Comparing methods with experiment: lattice constant a

L12 MnNi3 (Pm-3m). Calculations give 3.505 Å with GGA-PBEsol, 3.566 Å with GGA-PBE and 3.548 Å with r²SCAN. Experiment gives 3.59 Å (295 K) and 3.593 Å (L1_2).

Heusler Ni2VGa. Calculations give 5.83 Å with HSE, 5.762 Å with optB86b-vdW, 5.724 Å with GGA-PBEsol, 5.741 Å with r²SCAN, 5.742 Å with r2SCANh, 5.804 Å with GGA-PBE, 5.839 Å with revPBE and 5.663 Å with DFT-LDA. In the lab it is 5.806 Å (diffraction).

L21 TmAu2In. Calculations give 6.878 Å with GGA-PBEsol. Measurements give 6.856 Å (diffraction).

CsCaCO3F (P-62m). Calculations give 9.3 Å with r²SCAN. Experiment gives 9.3 Å.

HfGeTe (P4/nmm). Calculations give 3.838 Å with GGA-PBEsol. Experiment gives 3.87 Å.

LaRh2As2 (P4/nmm). Calculations give 4.337 Å with GGA-PBE and 4.326 Å with r²SCAN. In the lab it is 4.313 Å (tetragonal CaBe2Ge2-type, powder XRD).

cubic NaNbO3. Calculations give 3.974 Å with GGA-PBE, 3.946 Å with r²SCAN, 3.942 Å with GGA-PBEsol, 3.915 Å with DFT-LDA and 3.93 Å with HSE. Experiment gives 3.9 Å (E2_1 (perovskite type), listed as cubic, diffraction), 3.942 Å (cubic perovskite), 3.93 Å (phase I, cubic, approximate, high-temperature phase) and 3.91 Å (cubic, powder, HR-TEM).

NdC3O6H3 (R3m). Calculations give 10.55 Å with GGA-PBEsol. Experiment gives 10.592 Å (296 K, X-ray diffraction).

vacancy-ordered double perovskite Cs2SnCl6. Calculations give 10.35 Å with GGA-PBEsol, 10.46 Å with r²SCAN and 10.73 Å with GGA-PBE. In the lab it is 10.37 Å (K2PtCl6 type (J1_1)).

RbF (Fm-3m). Calculations give 5.467 Å with DFT-LDA. Experiment gives 5.652 Å (fcc, 298 K) and 5.64 Å (cF8).

L12 LaSn3 (Pm-3m). Calculations give 4.815 Å with GGA-PBE, 4.799 Å with r²SCAN and 4.731 Å with GGA-PBEsol. Measurements give 4.768 Å (powder, 293 K, X-ray diffraction), 4.782 Å (ordered Cu3Au type), 4.77 Å (L1_2) and 4.778 Å (polycrystal, powder X-ray diffraction).

matlockite-type LaOI. Calculations give 4.163 Å with GGA-PBE. Measurements give 4.14 Å (PbFCl type) and 4.144 Å (PbFCl type).